r²SCAN run on PtNbGe in P6₃mc finished: density = 12.28 g/cm³, mean distance to the nearest neighbour = 2.616 Å, lattice constant a = 4.334 Å, lattice constant c = 5.996 Å, mean distance from the Nb site to its 14 nearest neighbours = 2.934 Å
rev-vdW-DF2 run on 3R-molybdenum diselenide in R3m, -2.4% uniaxial strain along [0001], other dimensions held finished: energy relative to the unstrained cell = 2.195 meV/atom, uniaxial stress, positive in tension = -1.351 GPa
GGA-PBEsol run on AlSn₂Mn₃ in Cmmm (remark: not the ground state) finished: formation energy = 0.12 eV per atom
PET-OMat-S (machine-learned potential) run on NbTaP₂ in Pmm2, +0.75% biaxial strain in the (010) plane finished: energy relative to the unstrained cell = 1.723 meV/atom, mean in-plane stress, positive in tension = 2.252 GPa
GGA-PBEsol run on HgZn3S4 in Cm, at 0.5 GPa finished: lowest optical phonon at the zone centre (negative if imaginary) = 31.58 cm⁻¹
PET-OMAD-S (machine-learned potential) run on SrNa₂Br₄ in C2/m finished: shear modulus (Hill average) = 5.37 GPa, Young's modulus (Hill average) = 14.32 GPa, highest zone-centre vibration of the computed cell = 173.6 cm⁻¹, Poisson's ratio (Hill average) = 0.333, longitudinal speed of sound in a polycrystal = 2.520 km/s, transverse speed of sound in a polycrystal = 1.262 km/s
WC run on Zn₃MgO₄ in P-43m, -1.5% uniaxial strain along [001] finished: volume = 11.9 Å³ per atom
PET-MAD-S 1.6 (machine-learned potential) run on SnZrRa₂O₆ in Fm-3m finished: shear modulus (Hill average) = 88.51 GPa, Young's modulus (Hill average) = 220.1 GPa, elastic constant C11 = 265.8 GPa, elastic constant C12 = 81.35 GPa, elastic constant C44 = 86.14 GPa, Poisson's ratio (Hill average) = 0.243
GGA-PBEsol run on MgTaAu2 in Pmmm finished: phonon-limited resistivity at 300 K = 13.3 μΩ cm
PET-OMat-S (machine-learned potential) run on Ga₂Cu₂SeTe₃ in C2 finished: volume = 26.7 Å³ per atom
r²SCAN run on AlInBeTeSe₃ in P1, at 3 GPa finished: volume = 24.4 Å³ per atom
GGA-PBEsol run on CaWO₄ (calcium tungstate) in I4₁/a finished: lowest optical phonon at the zone centre (negative if imaginary) = 76.66 cm⁻¹, mean electronic relative permittivity = 3.929, long-wavelength refractive index (mean over directions) = 1.982, birefringence (extraordinary less ordinary index) = 0.021; vs experiment: electronic permittivity = 3.5 (single crystal, along c), refractive index = 1.92 (scheelite, at 589 nm, mean index), size of the birefringence = 0.016 (scheelite, at 589 nm, natural)
rVV10 run on Be₂Br₃Cl in P1 finished: volume = 25.2 Å³ per atom
optB88-vdW run on BaSrSTe in R3m finished: electron effective mass = 0.41 electron masses
r²SCAN run on CuNiTe in F-43m, -3% biaxial strain in the (001) plane finished: density = 8.483 g/cm³, mean distance to the nearest neighbour = 2.517 Å, shortest distance from Ni to its first shell of neighbours = 2.517 Å, longest distance from Ni to its first shell of neighbours = 2.517 Å, strain normal to the (001) plane = 5.169 %
r2SCAN0 run on Sn4HgPbS2Te4 in Cm finished: theoretical band gap = 0.99 eV
DFT-LDA run on PtRuGeSi in Pmc2₁ (remark: doubtful: it includes the strain energy of another functional's geometry) finished: formation energy = -0.55 eV per atom
PET-OMAD-S (machine-learned potential) run on Zr₃Ti in Pmm2 finished: volume = 21.1 Å³ per atom
r²SCAN run on Cu2InGaTe4 in I-4, +2.25% biaxial strain in the (110) plane, other dimensions held finished: mean distance to the nearest neighbour = 2.653 Å, shortest distance from Cu to its first shell of neighbours = 2.610 Å, longest distance from Cu to its first shell of neighbours = 2.643 Å
rVV10 run on GaTl₃O₄Cl₄ in Fmm2 finished: electron effective mass = 0.21 electron masses
GGA-PBEsol run on cassiterite (tin dioxide), -1.5% uniaxial strain along [110] finished: volume = 12.1 Å³ per atom; vs experiment: unstrained SnO2 (P42/mnm): volume = 11.91 Å³/atom (diffraction)
r2SCAN+SOC run on SnIrSr in P4/nmm finished: volume = 25.6 Å³ per atom
PET-MAD-S 1.6 (machine-learned potential) run on CsAuF₆ (cesium hexafluoroaurate) in R-3m, +1% biaxial strain in the (0001) plane, other dimensions held finished: lowest optical phonon at the zone centre (negative if imaginary) = -50.28 cm⁻¹
r2SCAN+D3(BJ) run on VClBr3 in Pmn21, at 2 GPa finished: magnetic moment = 0.20 μB per atom
DFT-LDA run on Ni₅Co in P-6m2 finished: magnetic moment = 0.77 μB per atom
HSE run on Ru₃VO₈ in Immm (remark: doubtful: it includes the strain energy of another functional's geometry) finished: formation energy = -1.31 eV per atom
r²SCAN run on osbornite (titanium nitride), +1% biaxial strain in the (001) plane finished: volume = 9.6 Å³ per atom; vs experiment: unstrained TiN (Fm-3m): volume = 9.51 Å³/atom (diffraction)
AM05 run on Ba₄SiGeS₄Se₄ in Pm, +1.5% uniaxial strain along [010] finished: theoretical smallest direct gap = 2.189 eV
r²SCAN run on Bi₄Te₃O₄ in Amm2, on the lattice of Bi4Se3O4 (remark: without LO-TO splitting) finished: highest zone-center phonon = 423 cm⁻¹
HISS run on orthorhombic ruthenium diboride, +0.75% shear strain between [001] and [100] finished: density of states within about 0.2 eV of the Fermi level = 0.102 states/eV per atom, energy relative to the unstrained cell = 0.219 meV/atom, shear stress = 1.061 GPa
r²SCAN run on MoLuN₃ in Cmcm finished: lowest optical phonon at the zone centre (negative if imaginary) = 88.14 cm⁻¹, mean lattice thermal conductivity at 300 K = 12.80 W/(m K), mean lattice thermal conductivity at 300 K with a single isotope of each element = 12.94 W/(m K)
r²SCAN run on SnRh₃ in Pm-3m finished: phonon-limited resistivity at 300 K = 21.5 μΩ cm